Calculated properties

| Formula | Space group | Case | Theory | Remark | Result | experimental value |
|---|---|---|---|---|---|---|
| T2-V5B2Si | - | Cl_B defect, 25% Cl | DFT (LDA) | - | N(E) within ~0.4 eV of EF 0.538 states/eV per atom | - |
| SnSi2O6 | C2 | neutral Sn vacancy, 36-atom cell | DFT-PBEsol | - | total spin magnetic moment of the cell 4 Bohr magnetons; highest spin magnetic moment among all atomic sites 0.668 Bohr magnetons | - |
| AgReO4 | I41/a | (001) surface, 8.7 Å film | DFT-PBE | - | IP 7.50 eV | - |
| S | Cmmm | - | DFT-PBE | - | volume 17.2 A^3/atom | S (Fddd): volume = 25.32 Å³/atom (diffraction) |
| LaLu2YO6 | #6 | - | DFT-PBEsol | - | La–neighbour distance averaged over the 7 closest atoms 2.472 Å; Lu–neighbour distance averaged over the 7 closest atoms 2.359 Å | - |
| In5BN6 | #8 | In_i^{×} defect, 36-atom cell | DFT-PBE | - | largest displacement of a host atom 2.187 Å | - |
| WMoO6 | P4mm | N substituting for O (next to 1 W), 4.17% N | DFT-PBEsol | doubtful: the moment doesn't fit the electron count, so bands are partly filled on this k-mesh | total spin magnetic moment of the cell 1.219 Bohr magnetons; highest spin magnetic moment among all atomic sites 0.717 Bohr magnetons | - |
| ZrNiGe2 | Pmn21 | (100) surface, 7.8 Å film | RPBE | - | work function φ 3.89 eV | - |
| LaFeSi | P4/nmm | (101) surface, 10.5 Å film | PW91 | doubtful | N(E) within ~0.2 eV of EF 0.935 states/eV per atom | - |
| BaSb2 | #12 | (010) facet, 7.7 Å film | DFT-PBEsol | - | N(E) within ~0.2 eV of EF 0.559 states/eV per atom | - |
| body-centered cubic potassium | - | (001) facet, 10.4 Å film | DFT-r2SCAN | doubtful | ⟨dNN⟩ 4.644 Å; minimum nearest-neighbour distance 4.614 Å | - |
| nickel | #225 | Zn_Ni defect, 12.5% Zn | DFT-PBE | - | N(E) within ~0.4 eV of EF 1.221 states/eV per atom; spin polarisation near the Fermi level -43.70 %; total spin magnetic moment of the cell 3.09 Bohr magnetons; highest spin magnetic moment among all atomic sites 0.497 Bohr magnetons | - |
| Ga2BP3 | Cc | neutral B interstitial, 36-atom cell, from the pure elements | DFT (LDA) | doubtful | formation energy E_f 3.22 eV | - |
| C54 TiSi2 | Fddd | (100) surface, 7.2 Å film | DFT-PBE | - | work function φ 3.88 eV | TiSi2 (Fddd): work function = 3.95 eV |
| bcc tantalum | - | (110) facet, 4.7 Å film | DFT-r2SCAN | doubtful: it includes the strain energy of another functional's geometry | surface formation energy 2.58 J m-2 | Ta (Im-3m): mean surface energy = 2.5 J/m² (solid-vapor, at the melting point) |
| Cs4Au6S5 | P31m | - | PBE+D4 | - | calculated largest eigenvalue gap in the neighborhood of the Fermi level 2.292 eV; calculated E_LUMO − E_HOMO 2.292 eV | - |
| In5PSb4 | R3m | Si substituting for Sb (site 4 of 4), 1 in 12 | DFT-r2SCAN | doubtful | N(E) within ~0.4 eV of EF 0.131 states/eV per atom | - |
| B3P2Sb | #156 | (11-20) facet, 10.2 Å film | DFT-PBE | - | calculated E_gap 0.00 eV | - |
| yttrium niobate | #4 | - | DFT-PBE | - | volume 12.2 A^3/atom | YNbO4 (C2/c): volume = 12.22 Å³/atom (diffraction) |
| BC15 | - | atomically thin sheet, close pair | WC | - | calculated largest eigenvalue gap in the neighborhood of the Fermi level 1.265 eV; calculated E_LUMO − E_HOMO 0.204 eV | - |
| BiSbS3 | - | atomically thin sheet | RPBE | - | IP 5.79 eV | - |
| Cr3TaCN3 | #156 | (11-20) facet, 5.5 Å film | DFT-r2SCAN | doubtful | N(E) within ~0.2 eV of EF 0.785 states/eV per atom | - |
| ordered ZnS0.5Te0.5 | #156 | H_i^{×} defect, 36-atom cell, from the pure elements | PET-OMat-S (machine-learned potential) | - | formation energy E_f 1.29 eV | - |
| cubic barium stannate | - | V_O^{×} defect, 40-atom cell | DFT-PBE | - | mean radial shift ⟨Δr⟩ of the defect's first neighbours (negative if inward) 0.002 Å; largest displacement of a host atom 0.084 Å | - |
| ordered PbCl0.5I1.5 | #156 | - | HSE06@PBE | - | calculated largest eigenvalue gap in the neighborhood of the Fermi level 2.759 eV; calculated E_LUMO − E_HOMO 2.759 eV | - |
| Cd2SbPS6 | - | Sb_Cd^{×} defect in a sheet, 30-atom cell | DFT-PBE | doubtful | work function φ 4.87 eV | - |
| L11 NiCu | - | (11-20) facet, 6.2 Å film | DFT-PBEsol | - | work function φ 4.61 eV | - |
| ordered Zr0.5Ti0.5Si2 | #22 | (110) facet, 8.5 Å film | DFT (LDA) | - | work function φ 4.23 eV | - |
| anti-CdI2-type silver oxide | - | - | MACE-MPA-0 (machine-learned potential) | - | volume 14.5 A^3/atom | Ag2O (Pn-3m): volume = 17.50 Å³/atom (diffraction) |
| PdNi | R-3m | In substituting for Pd, 12.5% In | DFT-PBEsol | - | lattice parameter a 2.666 Å; cell parameter along the c axis 12.62 Å; average of the 12 shortest interatomic distances from the doping site 2.657 Å; volumetric strain based on volume per atom 2.041 % | - |
| K2MnV2O7 | #113 | - | LAK | doubtful: it includes the strain energy of another functional's geometry | E_f -2.59 eV/atom | - |
| NbBiCl | #156 | atomically thin sheet, 2 layers | DFT-PBE | doubtful: the differences between the cells may be largely numerical noise or rounding | N(E) within ~0.2 eV of EF 0.552 states/eV per atom | - |